| Compound | Symmetry | System | expt. | Theory | Remark | Result |
|---|---|---|---|---|---|---|
| RbVCl6 | F-43m | - | - | MACE-MPA-0 (machine-learned potential) | - | energy of formation -1.38 eV/atom |
| Al2 Ta3 | P4/mbm | - | - | PET-MAD-S 1.6 (machine-learned potential) | without LO-TO splitting | top optical phonon 505 cm-1 |
| GaAl4PSb4 | R3m | - | - | MACE-MPA-0 (machine-learned potential) | - | bulk modulus 57 GPa |
| Cs2 I3 Rb1 | P-3m1 | - | - | MACE-MPA-0 (machine-learned potential) | - | lowest optical phonon at the zone centre (negative if imaginary) 30.60 cm⁻¹ |
| ordered PtSSe₀.₅Te₀.₅ | Pm | - | - | r2SCAN+D3(BJ) | - | shortest distance from S to its first shell of neighbours 2.439 Å; longest distance from S to its first shell of neighbours 2.481 Å |
| Ir1 Rh1 Sn1 Ti1 | I-4m2 | - | - | optB86b-vdW | - | volume 15.7 Å³/atom |
| wurtzite BP | P6₃mc | - | BP (cubic, F-43m): density 2.97 g/cm³ | r2SCAN | - | density 2.981 g/cm³; mean distance to the nearest neighbour 1.957 Å; lattice constant a 3.188 Å; lattice constant c 5.290 Å; shortest distance from B to another atom 1.957 Å |
| hafnon (HfSiO₄) | - | (001) biaxial strain, ε = -3% | - | r2SCAN | - | calculated smallest direct gap 6.652 eV |
| N3 Ta1 V1 Zr1 | P3 | lattice parameters set to TaNbVN₃ values | - | r2SCAN | - | resistivity from phonons at 300 K (in the basal plane) 46.49 μΩ cm; resistivity from phonons at 300 K (along c) 63.46 μΩ cm; electron-phonon coupling constant λ 0.463; electrons' mean free path at 300 K 5.448 nm |
| B1 C3 Mn8 | P422 | - | - | r2SCAN | - | density of states within about 0.4 eV of the Fermi level 1.095 states/eV per atom; highest zone-centre vibration of the computed cell 601.5 cm⁻¹ |
| O1 Sn1 Zn3 | Pm-3m | - | - | PBEsol | without LO-TO splitting | top optical phonon 250 cm-1 |
| Ca1 Ge1 Rh3 Si1 | P-6m2 | - | - | PBEsol | - | lowest optical phonon at the zone centre (negative if imaginary) 82.91 cm⁻¹ |
| Cr1 Mo3 Ru2 | R-3m | +2.4% biaxial strain parallel to (11-20), zero out-of-plane strain | - | MACE-MPA-0 (machine-learned potential) | without LO-TO splitting | top optical phonon 186 cm-1 |
| Hf1 N2 Sc2 | Immm | - | - | HISS | - | volume 13.8 Å³/atom |
| ordered EuCuSi₀.₅Ge₀.₅ | P-6m2 | lattice parameters set to Ca₂Cu₂SiGe values | - | PBEsol+U | - | density of states within about 0.2 eV of the Fermi level 0.949 states/eV per atom; spin polarisation near the Fermi level -20.64 %; largest spin moment on one atom 6.701 μB |
| AlBN2 | R3m | +1.5% uniaxial strain along [0001] | - | r2SCAN | - | volume 8.3 Å³/atom |
| Fe1 Hf1 In1 Ir1 | F-43m | (110) biaxial strain, ε = +2.4% | - | vdW-DF | - | density of states within about 0.2 eV of the Fermi level 0.353 states/eV per atom; mean Fermi velocity 2.149 10⁵ m/s; energy relative to the unstrained cell 17.68 meV/atom; mean in-plane stress, positive in tension 6.525 GPa |
| Li1 Sc1 Te2 | P-3m1 | - | - | HSE06 | - | calculated band gap 1.20 eV |
| Cs1 Hg2 In1 Se4 | I222 | - | - | HSE06 | - | calculated band gap 2.45 eV |
| C3 Ge1 Nb3 Sn1 | Pmm2 | (001) biaxial strain, ε = +1% | - | HSE06 | - | density of states within about 0.2 eV of the Fermi level 0.378 states/eV per atom |
| C2 Ge2 Pb3 Sn1 | Pmm2 | (001) biaxial strain, ε = -1.6% | - | HSE06 | - | calculated band gap 0.00 eV |
| argutite (GeO₂) | - | +2% [110] uniaxial strain, lateral dimensions fixed | unstrained GeO2 (rutile, P42/mnm): band gap 4.6 eV (single crystal, spectroscopic ellipsometry) | HSE06 | - | calculated smallest direct gap 3.551 eV |
| Ca1 Cl1 Na1 S1 | R3m | - | - | LDA | - | hole mass (harmonic mean over directions) 1.195 m_e |
| Ag1 C1 N1 S1 | C2/c | +3% shear, axes [010] and [100] | - | r2SCAN | doubtful: it relaxed to a cell whose proportions differ from the given one's by over 8% | lowest optical phonon at the zone centre (negative if imaginary) 23.16 cm⁻¹; mean electronic relative permittivity 4.406; long-wavelength refractive index (mean over directions) 2.099 |